Simulation summary

MgZn2S2Se (P3m1)
functional: PBEsol
lattice constant a: 3.920 Å
lattice constant c: 9.643 Å
density: 3.859 g/cm³
mean distance to the nearest neighbour: 2.355 Å
shortest distance between two atoms: 2.316 Å

Au2Pb (Fd-3m)
functional: PBE
lattice constant a: 8.130 Å
experiment: a = 7.911 Å (cubic Laves phase, 300 K, powder X-ray diffraction)

Au<sub>2</sub>LiNaI<sub>2</sub>Br<sub>4</sub> (P1), Se<sub>I</sub> center (next to 2 Au and 1 Li), doped with 16.7% selenium
functional: r2SCAN
lattice constant a: 6.893 Å
lattice constant b: 7.381 Å
lattice constant c: 7.477 Å
mean distance from the doped site to its 3 nearest neighbours: 2.671 Å
change in volume per atom: -2.373 %

MoTaS<sub>4</sub> (P-6m2), Sb<sub>Mo</sub> center, 1 of 4 replaced
functional: PBE+D3(BJ)
lattice constant a: 3.305 Å
lattice constant c: 11.90 Å
mean distance from the doped site to its 6 nearest neighbours: 2.564 Å
change in volume per atom: 4.020 %

ZnHgCd<sub>3</sub>Se<sub>5</sub> (P1)
functional: r2SCAN
lattice constant a: 7.400 Å
lattice constant b: 7.404 Å
lattice constant c: 11.31 Å

Mo2SeS3 (Cm)
functional: PBE+D3(BJ)
lattice constant a: 11.02 Å
lattice constant b: 6.364 Å
lattice constant c: 7.105 Å
density: 5.682 g/cm³
mean distance to the nearest neighbour: 2.419 Å
β of the conventional cell: 120.6 °

Bi<sub>2</sub>Sb<sub>2</sub>STe<sub>5</sub> (Pm), As<sub>S</sub> center, 1 of 4 replaced
functional: r2SCAN+D3(BJ)
lattice constant a: 7.438 Å
lattice constant b: 4.264 Å
lattice constant c: 10.51 Å
mean distance from the doped site to its 3 nearest neighbours: 2.791 Å
change in volume per atom: -1.187 %

CoRh (R-3m)
functional: PBE
lattice constant a: 2.642 Å
lattice constant c: 12.70 Å
density: 10.50 g/cm³
mean distance to the nearest neighbour: 2.610 Å
shortest distance between two atoms: 2.610 Å

GaAlAs2 (P3m1), under +2.4% of biaxial strain in the (0001) plane
functional: PBE
lattice constant a: 4.146 Å
lattice constant c: 13.23 Å

TaSiC2 (P3m1), Ga substituting for Si, 1 in 9
functional: PBEsol
lattice constant a: 3.221 Å
lattice constant c: 5.480 Å
mean distance from the doped site to its 4 nearest neighbours: 2.064 Å
change in volume per atom: 0.967 %

MoSSe (P3m1), In<sub>Mo</sub> center (site 1 of 4), 1 of 12 replaced
functional: PBE+D3(BJ)
lattice constant a: 3.238 Å
lattice constant c: 24.83 Å
mean distance from the doped site to its 6 nearest neighbours: 2.720 Å
change in volume per atom: 1.892 %

WO<sub>3</sub> (Cmcm)
functional: PBEsol
lattice constant a: 5.453 Å
lattice constant b: 5.476 Å
lattice constant c: 7.460 Å
density: 6.914 g/cm³
mean distance from W to its 6 nearest neighbours: 1.922 Å
experiment: WO3 (P21/c): density 7.16 g/cm³ (specific gravity)

Li<sub>4</sub>H<sub>3</sub>ZnN<sub>3</sub> (Imm2)
functional: PBE
lattice constant a: 3.629 Å
lattice constant b: 10.56 Å
lattice constant c: 4.745 Å

HfZrTiN3 (P3m1), O substituting for N (next to 3 Hf and 3 Zr), 1 in 12
functional: PBE
lattice constant a: 3.170 Å
lattice constant c: 7.714 Å
mean distance from the doped site to its 6 nearest neighbours: 2.327 Å
change in volume per atom: 0.109 %

PtMn (P4/mmm), Fe substituting for Pt, 1 in 16
functional: PBEsol
remark: not the ground state
lattice constant a: 2.882 Å
lattice constant c: 3.434 Å
mean distance from the doped site to its 12 nearest neighbours: 2.710 Å
change in volume per atom: -0.923 %

SrNbRu2Si2 (P4mm)
functional: PBE
lattice constant a: 4.091 Å
lattice constant c: 7.197 Å

ZrHfO<sub>4</sub> (Cmmm), Sc<sub>Hf</sub> center, 1 of 4 replaced
functional: PBE
lattice constant a: 6.923 Å
lattice constant b: 6.919 Å
lattice constant c: 3.253 Å
mean distance from the doped site to its 6 nearest neighbours: 2.134 Å
change in volume per atom: 0.231 %

cubic SnBaO<sub>3</sub> (Pm-3m), Sb<sub>Sn</sub> center, 1 of 8 replaced
functional: PBE
lattice constant a: 4.195 Å
mean distance from the doped site to its 6 nearest neighbours: 2.045 Å
change in volume per atom: 1.143 %

zircon-type LuPO<sub>4</sub>, Ti<sub>Lu</sub> center, 1 of 6 replaced
functional: PBEsol
lattice constant a: 6.766 Å
lattice constant c: 5.896 Å
mean distance from the doped site to its 8 nearest neighbours: 2.212 Å
change in volume per atom: -1.779 %

NaSn5 (P-421m), Cd substituting for Sn (5-fold site), 10% Cd
functional: PBEsol
lattice constant a: 6.315 Å
lattice constant c: 8.482 Å
mean distance from the doped site to its 5 nearest neighbours: 2.906 Å
change in volume per atom: -2.776 %

Sc (Fm-3m)
functional: r2SCAN
lattice constant a: 4.648 Å
experiment: a = 4.541 Å (diffraction)

TiSiO4 (Cmmm), N substituting for O (next to 1 Si and 2 Ti), 1 in 16
functional: PBEsol
lattice constant a: 6.247 Å
lattice constant b: 6.303 Å
lattice constant c: 2.795 Å
mean distance from the doped site to its 3 nearest neighbours: 1.896 Å
change in volume per atom: 0.618 %

TiSiGe (F222), Nb<sub>Ti</sub> center (next to 4 Ge and 6 Si), doped with 25% niobium
functional: PBE
lattice constant a: 4.934 Å
lattice constant b: 8.477 Å
lattice constant c: 8.742 Å
mean distance from the doped site to its 10 nearest neighbours: 2.759 Å
change in volume per atom: 0.605 %

InGa3Se3S (P3m1)
functional: PBE+D3(BJ)
lattice constant a: 3.794 Å
lattice constant c: 15.92 Å